DFT (PBE) predicts that GeSi2 [I-4m2] has a density of 3.332 g/cm³, a mean distance to the nearest neighbour of 2.397 Å, a lattice constant a of 3.926 Å, a lattice constant c of 16.65 Å and a mean distance from the Ge site to its 4 nearest neighbours of 2.416 Å.
DFT (PBEsol) gives Ge<sub>5</sub>OSe<sub>4</sub> [I4/mmm] a density of 5.759 g/cm³, a mean distance to the nearest neighbour of 2.504 Å, a lattice constant a of 3.861 Å, a lattice constant c of 26.89 Å and a mean distance from the Ge site to its first shell of neighbours of 2.662 Å.
DFT (PBEsol) predicts that Zr<sub>4</sub>CN<sub>3</sub> [R-3m] has a density of 7.212 g/cm³, a mean distance to the nearest neighbour of 2.285 Å, a lattice constant a of 3.243 Å, a lattice constant c of 31.77 Å and a mean distance from the Zr site to its 6 nearest neighbours of 2.293 Å.
DFT-LDA gives double perovskite Sr<sub>2</sub>CuWO<sub>6</sub> a density of 7.221 g/cm³, a mean distance to the nearest neighbour of 2.049 Å, a lattice constant a of 5.308 Å, a lattice constant c of 8.465 Å and a mean distance from the Cu site to its 6 nearest neighbours of 2.055 Å. Measurements on it find a = 5.429, c = 8.417 Å (powder XRD).
DFT (PBEsol) predicts that MnVAsBi [P3m1] has a density of 8.970 g/cm³, a mean distance to the nearest neighbour of 2.548 Å, a lattice constant a of 3.645 Å, a lattice constant c of 6.270 Å and a mean distance from the Bi site to its 6 nearest neighbours of 2.777 Å.
DFT (PBE) gives PbV3Ge4 [Amm2] a density of 7.620 g/cm³, a mean distance to the nearest neighbour of 2.589 Å, a lattice constant a of 4.895 Å, a lattice constant b of 7.241 Å, a lattice constant c of 8.000 Å and a mean distance from the V site to its 4 nearest neighbours of 2.622 Å.
DFT (PBE) predicts that FeCoCuPb [F-43m] has a density of 10.84 g/cm³, a mean distance to the nearest neighbour of 2.677 Å, a lattice constant a of 6.181 Å and a mean distance from the Fe site to its 8 nearest neighbours of 2.677 Å.
DFT (PBEsol) predicts that AlScInN<sub>3</sub> [Imm2] has a density of 5.875 g/cm³, a mean distance to the nearest neighbour of 2.125 Å, a lattice constant a of 3.102 Å, a lattice constant b of 4.478 Å, a lattice constant c of 9.313 Å and a mean distance from the Al site to its 6 nearest neighbours of 2.136 Å.
DFT (PBE) predicts that PdCo<sub>3</sub> [Cmmm] has a density of 9.659 g/cm³, a mean distance to the nearest neighbour of 2.577 Å, a lattice constant a of 5.162 Å, a lattice constant b of 7.247 Å, a lattice constant c of 2.603 Å and a mean distance from the Pd site to its 12 nearest neighbours of 2.582 Å.
DFT (PBE) predicts that MnAuAl4 [I422] has a density of 6.060 g/cm³, a mean distance to the nearest neighbour of 2.628 Å, a lattice constant a of 6.164 Å, a lattice constant c of 5.190 Å and a mean distance from the Au site to its 10 nearest neighbours of 2.634 Å.
r2SCAN meta-GGA predicts that WMoP3Sb [Cm] has a density of 8.330 g/cm³, a mean distance to the nearest neighbour of 2.383 Å, a lattice constant a of 11.67 Å, a lattice constant b of 3.231 Å, a lattice constant c of 5.233 Å and a β of the conventional cell of 92.10 °.
DFT-LDA predicts that gamma-Nb4N3 [I4/mmm] has a density of 8.562 g/cm³, a mean distance to the nearest neighbour of 2.143 Å, a lattice constant a of 4.336 Å, a lattice constant c of 8.534 Å and a mean distance from the Nb site to its first shell of neighbours of 2.159 Å. Experimentally, Nb4N3 (I4/mmm) has a = 4.386, c = 8.683 Å (γ). Experimentally, NbN0.75 (alloy, γ, I4/mmm) has a density of 8.32 g/cm³ (pycnometric).
DFT (PBE) gives AlN [P-6m2] a density of 3.778 g/cm³, a mean distance to the nearest neighbour of 2.086 Å, a lattice constant a of 2.838 Å, a lattice constant c of 2.583 Å and a shortest distance from Al to another atom of 2.086 Å. As measured, AlN (wurtzite, P63mc) has a density of 3.3 g/cm³ (298 K).
DFT (PBEsol) predicts that zinc blende BeS has a density of 2.408 g/cm³, a mean distance to the nearest neighbour of 2.095 Å, a lattice constant a of 4.839 Å and a mean distance from the Be site to its 4 nearest neighbours of 2.095 Å. Experimentally, it has a density of 2.36 g/cm³ (ZnS type) and a = 4.865 Å (sphalerite, 298 K).
DFT (PBEsol) predicts that ZrTaSi<sub>2</sub> [Pmmn] has a density of 8.166 g/cm³, a mean distance to the nearest neighbour of 2.621 Å, a lattice constant a of 3.698 Å, a lattice constant b of 7.432 Å, a lattice constant c of 4.858 Å and a mean distance from the Ta site to its 10 nearest neighbours of 2.796 Å.
DFT (PBEsol) gives TiSi [F-43m] a density of 2.695 g/cm³, a mean distance to the nearest neighbour of 2.477 Å, a lattice constant a of 5.721 Å and a shortest distance from Ti to another atom of 2.477 Å. When TiSi (Pnma) is measured, the density is 4.21 g/cm³ (X-ray).
DFT (PBE) predicts that ZnSe [P6<sub>3</sub>mc] has a density of 5.087 g/cm³, a mean distance to the nearest neighbour of 2.482 Å, a lattice constant a of 4.053 Å, a lattice constant c of 33.11 Å and a mean distance from the Se site to its 4 nearest neighbours of 2.483 Å. When ZnSe (F-43m) is measured, the density is 5.27 g/cm³ (Irtran 4).
DFT (PBE) gives CuInO<sub>2</sub> [Pna2<sub>1</sub>] (at a pressure of 8 GPa) a density of 6.840 g/cm³, a mean distance to the nearest neighbour of 1.954 Å and a shortest distance from Cu to another atom of 1.904 Å.
r2SCAN meta-GGA gives TiTaMoSi<sub>6</sub> [P2] a density of 6.543 g/cm³, a mean distance to the nearest neighbour of 2.533 Å, a lattice constant a of 4.702 Å, a lattice constant b of 6.501 Å, a lattice constant c of 4.717 Å and a β of the conventional cell of 119.7 °.
DFT (PBE) gives CdS [P6<sub>3</sub>mc] a density of 4.634 g/cm³, a mean distance to the nearest neighbour of 2.561 Å, a lattice constant a of 4.186 Å, a lattice constant c of 13.65 Å and a mean distance from the Cd site to its 4 nearest neighbours of 2.562 Å. When CdS (hexagonal, P63mc) is measured, the density is 4.82 g/cm³ (298 K).
r2SCAN meta-GGA predicts that Re<sub>2</sub>CuGa [P4/mmm] has a density of 15.53 g/cm³, a mean distance to the nearest neighbour of 2.583 Å, a lattice constant a of 2.966 Å, a lattice constant c of 6.145 Å and a mean distance from the Cu site to its 14 nearest neighbours of 2.753 Å.
r2SCAN meta-GGA predicts that PbSi<sub>7</sub> [Amm2] has a density of 3.788 g/cm³, a mean distance to the nearest neighbour of 2.387 Å, a lattice constant a of 3.957 Å, a lattice constant b of 7.944 Å, a lattice constant c of 11.26 Å and a mean distance from the Pb site to its 4 nearest neighbours of 2.565 Å.
DFT (PBEsol) predicts that LaMn3Si2 [P6/mmm] (spins alternating (0001) planes) has a density of 6.611 g/cm³ and a mean distance to the nearest neighbour of 2.512 Å.
DFT (PBEsol) predicts that LiSe [P63/mmc] has a density of 3.804 g/cm³, a mean distance to the nearest neighbour of 2.579 Å, a lattice constant a of 4.157 Å, a lattice constant c of 10.03 Å and a mean distance from the Se site to its first shell of neighbours of 2.451 Å.